Simulation summary

According to r²SCAN, V$_3$SiO in Cmcm, #63 has a V/N of 11.3 A^3/atom.
At the GGA-PBEsol level, CZTS (Cu$_2$ZnSnS$_4$) in I$\bar{4}$2m, #121 (+1.5% [110] uniaxial strain) shows a V/N of 19.5 A^3/atom. In experiments on unstrained Cu2ZnSnS4 (I-4), the volume is 20.02 Å³/atom (293 K, diffraction).